Q: What does r2SCAN give for Rb2Cd2F4BrCl in I4mm (at 2 GPa)?
A: The average volume per atom is 21.2 Å3/atom.

Q: What does r2SCAN give for Hg4STeSe2 in Cm?
A: The Γ-point frequency of the computational cell's topmost phonon branch is 242.9 1/cm and the excess enthalpy over a mechanical mixture of Cm Hg4SSe3 and Cm Hg4STe3 is 7.533 meV/atom.

Task: estimate the MACE-MPA-0 (machine-learned potential) result for rhombohedral AsIn5NP3 in R3m.
Answer: ΔEf -0.08 eV atom⁻¹

Q: What does HSE06+D3(BJ) give for 2H-Se2W (at 1 GPa)?
A: The calculated direct gap Eg,dir is 1.965 eV.
In experiments on Se2W (P63/mmc) at ambient pressure, the smallest direct gap is 1.62 eV (spectroscopic ellipsometry).

Q: What does HSE03 give for chalcopyrite CdSnP2 in I-42d?
A: The calculated electronic band gap is 0.99 eV.
Measurements on it find a band gap of 1.14 eV.

Q: What does HSE06 give for Li2Mg2AlGaO6 in C2?
A: The ⟨d⟩ from the Al site to its 6 NNs is 1.945 angstrom.

Q: What does HSE06 give for Ta3Sn in Cmcm (remark: without LO-TO splitting)?
A: The highest optical phonon frequency at Γ is 212 1/cm.

Q: What does r2SCAN give for tetragonal NbW3 in P4/mmm?
A: The electronic DOS in a window of about ±0.2 eV centered on the Fermi energy is 0.361 states/eV per atom and the average electron speed at the Fermi level is 8.056 10⁵ m/s.